| crystal | space group | system | theory | result | experiment |
|---|---|---|---|---|---|
| Na2In2GeS6 | Cc | +1.6% uniaxial strain along [001] | PBEsol | lattice parameter a 12.01 Å; lattice constant b 7.879 Å; c-axis lattice parameter 12.47 Å; crystal density 3.219 g cm⁻³; average nearest-neighbor distance ⟨d_NN⟩ 2.408 Å; minimum first-shell distance around Ge 2.218 Å | Na2In2GeS6 (Cc): a = 12.165, b = 7.821, c = 12.236 Å (single crystal, 293 K, single-crystal X-ray diffraction, on the paper's own axes); unstrained Na2In2GeS6 (monoclinic, Cc): density 3.256 g/cm³ (from X-ray cell) |
| SnC | R3m, rhombohedral | - | PBE | lattice parameter a 3.595 Å; c-axis lattice parameter 44.07 Å; crystal density 6.603 g cm⁻³; average nearest-neighbor distance ⟨d_NN⟩ 2.201 Å; minimum first-shell distance around C 2.200 Å; distance from carbon to the furthest atom in its first coordination sphere 2.208 Å | - |
| Na3LiS4 | P3m1, trigonal | -2% equibiaxial strain in (0001) | PBEsol | lattice parameter a 4.258 Å; c-axis lattice parameter 20.08 Å; crystal density 2.151 g cm⁻³; average nearest-neighbor distance ⟨d_NN⟩ 2.465 Å; minimum first-shell distance around Na 2.686 Å; distance from sodium to the furthest atom in its first coordination sphere 2.875 Å | - |
| antiperovskite Sc3InN | Pm-3m, cubic | - | LDA | lattice parameter a 4.368 Å; crystal density 5.253 g cm⁻³; average nearest-neighbor distance ⟨d_NN⟩ 2.365 Å | a = 4.45 Å (powder) |
| TiCoSi | Pnma, orthorhombic | - | PBE | lattice parameter a 6.120 Å; lattice constant b 3.712 Å; c-axis lattice parameter 6.903 Å; crystal density 5.713 g cm⁻³; average nearest-neighbor distance ⟨d_NN⟩ 2.397 Å; minimum first-shell distance around Si 2.287 Å | a = 6.1 Å (powder, Guinier X-ray diffraction, on the paper's own axes) |
| Hf4Ti4Si5 | Cmmm | -1.5% biaxial strain in the (001) plane | PBE | lattice parameter a 7.973 Å; lattice constant b 8.642 Å; c-axis lattice parameter 6.851 Å; crystal density 7.359 g cm⁻³; average nearest-neighbor distance ⟨d_NN⟩ 2.637 Å; minimum first-shell distance around Hf 2.683 Å | - |
| 2H-Ge | - | uniaxial strain ∥ [11-20]: -0.75% | PBEsol | lattice parameter a 3.995 Å; c-axis lattice parameter 6.594 Å; crystal density 5.318 g cm⁻³; average nearest-neighbor distance ⟨d_NN⟩ 2.445 Å; minimum first-shell distance around Ge 2.445 Å; distance from germanium to the furthest atom in its first coordination sphere 2.465 Å | Ge (P63/mmc): a = 3.986, c = 6.577 Å (nanostructure, synchrotron X-ray diffraction); unstrained Ge (Fd-3m): density 5.36 g/cm³ (298 K) |
| BaTl2 | P63/mmc | +1% biaxial strain in the (0001) plane | PBEsol | lattice parameter a 5.298 Å; c-axis lattice parameter 8.243 Å; crystal density 9.052 g cm⁻³; average nearest-neighbor distance ⟨d_NN⟩ 3.263 Å; minimum first-shell distance around Ba 3.494 Å; distance from barium to the furthest atom in its first coordination sphere 4.121 Å | - |
| CaH4ZnO4 | - | sheet | PBE | lattice parameter a 3.432 Å; lattice constant b 5.912 Å; thickness d from the bottommost to the topmost atom 4.124 Å; minimum first-shell distance around H 0.968 Å; distance from hydrogen to the furthest atom in its first coordination sphere 0.969 Å | - |
| cuprite (Cu2O) | - | +2.4% equibiaxial strain in (111) | PBE | lattice parameter a 4.321 Å; crystal density 5.908 g cm⁻³; average nearest-neighbor distance ⟨d_NN⟩ 1.869 Å; minimum first-shell distance around Cu 1.863 Å; distance from copper to the furthest atom in its first coordination sphere 1.875 Å; out-of-plane strain ε_⊥ for the (111) orientation -4.097 % | unstrained Cu2O (cubic, Pn-3m): a = 4.27 Å (300 K), density 6 g/cm³ |
| BaPb2As2O8 | P1 | +2% biaxial strain in the (010) plane | PBEsol | lattice parameter a 5.717 Å; lattice constant b 5.726 Å; c-axis lattice parameter 7.768 Å; crystal density 6.829 g cm⁻³; average nearest-neighbor distance ⟨d_NN⟩ 1.888 Å; minimum first-shell distance around Pb 2.299 Å | - |
| Ni2SiO4 | Fd-3m | no spin | PBE | lattice parameter a 8.104 Å; crystal density 5.229 g cm⁻³; average nearest-neighbor distance ⟨d_NN⟩ 1.789 Å | Ni2SiO4 (spinel, Fd-3m): density 5.351 g/cm³ (single crystal, 298 K); Ni2SiO4 (γ (spinel), Fd-3m): a = 8.043 Å (296 K, X-ray diffraction) |
| CoGa3 | P42/mnm, tetragonal | - | PBE | lattice parameter a 6.265 Å; c-axis lattice parameter 6.479 Å; crystal density 7.002 g cm⁻³; average nearest-neighbor distance ⟨d_NN⟩ 2.376 Å | a = 6.23, c = 6.431 Å (diffraction) |
| Li2HfMoO6 | C2, monoclinic | - | PBE | lattice parameter a 5.098 Å; lattice constant b 9.806 Å; c-axis lattice parameter 5.127 Å; crystal density 5.070 g cm⁻³; average nearest-neighbor distance ⟨d_NN⟩ 1.969 Å; lattice angle β of the conventional cell 100.8 ° | - |
| Er4EuRh6Sn18 | F-43m, cubic | - | PBE+U | lattice parameter a 14.01 Å | - |
| AgIn2Sn2 | I4mm | - | PBEsol | lattice parameter a 3.249 Å; c-axis lattice parameter 22.61 Å; crystal density 8.001 g cm⁻³; average nearest-neighbor distance ⟨d_NN⟩ 3.100 Å; minimum first-shell distance around Sn 3.021 Å; distance from tin to the furthest atom in its first coordination sphere 3.398 Å | - |
| AgFeGeO4 | P6222, hexagonal | - | PBE+U | lattice parameter a 6.009 Å; c-axis lattice parameter 11.38 Å | - |
| GeSi5C5Sn | P3m1 | -2.4% biaxial strain in the (0001) plane | rev-vdW-DF2 | lattice parameter a 3.016 Å; c-axis lattice parameter 18.93 Å; crystal density 4.364 g cm⁻³; average nearest-neighbor distance ⟨d_NN⟩ 1.941 Å; minimum first-shell distance around Ge 2.505 Å; distance from germanium to the furthest atom in its first coordination sphere 2.505 Å | - |
| CdSnSi2O7 | C2, monoclinic | - | PBE | lattice parameter a 6.849 Å; lattice constant b 8.627 Å; c-axis lattice parameter 4.711 Å; crystal density 4.882 g cm⁻³; average nearest-neighbor distance ⟨d_NN⟩ 1.731 Å; lattice angle β of the conventional cell 102.6 ° | - |
| HfO2 | P42/nmc | - | PBE | lattice parameter a 3.604 Å; c-axis lattice parameter 5.264 Å; crystal density 10.22 g cm⁻³; average nearest-neighbor distance ⟨d_NN⟩ 2.069 Å; minimum first-shell distance around Hf 2.069 Å; distance from hafnium to the furthest atom in its first coordination sphere 2.069 Å | HfO2 (phase not stated): density 10.2 g/cm³ |
| Cd2Zn3S4Se | R3m, rhombohedral | - | r2SCAN | lattice parameter a 3.975 Å; c-axis lattice parameter 49.25 Å; crystal density 4.643 g cm⁻³; average nearest-neighbor distance ⟨d_NN⟩ 2.406 Å; minimum first-shell distance around Cd 2.503 Å; distance from cadmium to the furthest atom in its first coordination sphere 2.537 Å | - |
| rutile NbO2 | - | - | PBE | lattice parameter a 4.952 Å; c-axis lattice parameter 2.912 Å; crystal density 5.811 g cm⁻³; average nearest-neighbor distance ⟨d_NN⟩ 2.025 Å | a = 4.84 Å (rutile), density 5.9 g/cm³ (rutile type) |
| beta-Si3N4 | - | at p = 20 GPa | PBEsol | lattice parameter a 7.438 Å; c-axis lattice parameter 2.848 Å; crystal density 3.414 g cm⁻³; average nearest-neighbor distance ⟨d_NN⟩ 1.697 Å; minimum first-shell distance around N 1.694 Å; distance from nitrogen to the furthest atom in its first coordination sphere 1.704 Å | Si3N4 (β, P63/m) at ambient pressure: a = 7.608, c = 2.91 Å, density 3200 kg/m³, or 3.2 g/cm³ |
| MgCdSn2O6 | R3, rhombohedral | - | PBE | lattice parameter a 5.455 Å; c-axis lattice parameter 14.65 Å; crystal density 6.205 g cm⁻³; average nearest-neighbor distance ⟨d_NN⟩ 2.094 Å | - |
| ErCo2Zn2 | P4/nmm, tetragonal | - | PBE | lattice parameter a 3.739 Å; c-axis lattice parameter 11.30 Å | - |
| TiWSi4 | Amm2, orthorhombic | uniaxial strain ∥ [001]: -3.6% | r2SCAN | lattice parameter a 3.896 Å; lattice constant b 3.389 Å; c-axis lattice parameter 12.43 Å; crystal density 6.962 g cm⁻³; average nearest-neighbor distance ⟨d_NN⟩ 2.549 Å; minimum first-shell distance around Ti 2.612 Å | - |
| PtNi3Ge4 | Pm, monoclinic | +0.5% equibiaxial strain in (100) | PBE | lattice parameter a 5.439 Å; lattice constant b 3.582 Å; c-axis lattice parameter 6.006 Å; crystal density 9.389 g cm⁻³; average nearest-neighbor distance ⟨d_NN⟩ 2.396 Å; minimum first-shell distance around Pt 2.459 Å | - |
| Ti3NbCo8 | P-4m2 | +1% uniaxial strain along [110] | PBEsol | lattice parameter a 4.660 Å; c-axis lattice parameter 6.548 Å; crystal density 8.269 g cm⁻³; average nearest-neighbor distance ⟨d_NN⟩ 2.439 Å; minimum first-shell distance around Ti 2.685 Å; distance from titanium to the furthest atom in its first coordination sphere 2.866 Å | - |
| SnSiO4 | C2221, orthorhombic | +1% equibiaxial strain in (001) | PBEsol | lattice parameter a 7.263 Å; lattice constant b 7.286 Å; c-axis lattice parameter 7.446 Å; crystal density 3.554 g cm⁻³; average nearest-neighbor distance ⟨d_NN⟩ 1.693 Å; minimum first-shell distance around O 1.643 Å | - |
| FeCoB2 | P21/m, monoclinic | -2% equibiaxial strain in (100) | PBEsol | lattice parameter a 3.998 Å; lattice constant b 2.942 Å; c-axis lattice parameter 5.078 Å; crystal density 7.583 g cm⁻³; average nearest-neighbor distance ⟨d_NN⟩ 1.936 Å; minimum first-shell distance around Co 2.064 Å | - |
| NbCoAl | Amm2, orthorhombic | uniaxial strain ∥ [010]: -0.5% | PBEsol | lattice parameter a 7.879 Å; lattice constant b 4.952 Å; c-axis lattice parameter 8.385 Å; crystal density 7.261 g cm⁻³; average nearest-neighbor distance ⟨d_NN⟩ 2.483 Å; minimum first-shell distance around Nb 2.683 Å | - |
| Fe | Fm-3m, cubic | - | LDA | lattice parameter a 3.377 Å; crystal density 9.631 g cm⁻³; average nearest-neighbor distance ⟨d_NN⟩ 2.388 Å | Fe (α (bcc), Im-3m): density 7.86 g/cm³ |